Formula & Space group & Theory & Result & measured \\
\hline
Cd4ZnTe5 & R3m & hybrid DFT (HSE06) & calculated min. direct gap 1.51 eV; calculated band gap with SOC 1.21 eV; density 5.62 g/cm³; ΔE vs. competing phases 12 meV per atom & Cd0.8Zn0.2Te (alloy, F-43m): optical gap = 1.57 eV (300 K, transmission cut-on energy, optical transmission) \\
AuSeO$_{3}$ & P$\bar{1}$ & hybrid DFT (HSE06) & calculated min. direct gap 2.54 eV; calculated band gap with SOC 2.22 eV & - \\
K$_{3}$SbSe$_{3}$ & P2$_{1}$3 & hybrid DFT (HSE06) & calculated min. direct gap 3.14 eV & - \\
FeSb$_{3}$O$_{7}$ & C222$_{1}$ & hybrid DFT (HSE06) & calculated min. direct gap 0.51 eV; calculated band gap with SOC 0.43 eV & - \\
Cs$_{2}$NiFeC$_{6}$N$_{6}$ & Fm$\bar{3}$m & hybrid DFT (HSE06) & calculated min. direct gap 5.40 eV; calculated band gap with SOC 5.36 eV & - \\
Al$_{5}$As$_{3}$Se$_{3}$ & Pmm2 & hybrid DFT (HSE06) & calculated min. direct gap 2.07 eV; calculated band gap with SOC 2.06 eV & - \\
TaCuO$_{3}$ & C2/m & hybrid DFT (HSE06) & calculated min. direct gap 2.92 eV & TaCuO3 (R-3c): band gap = 2.23 eV (powder, diffuse reflectance) \\
Na$_{8}$Si$_{7}$O$_{18}$ & R$\bar{3}$m & hybrid DFT (HSE06) & calculated min. direct gap 6.70 eV & - \\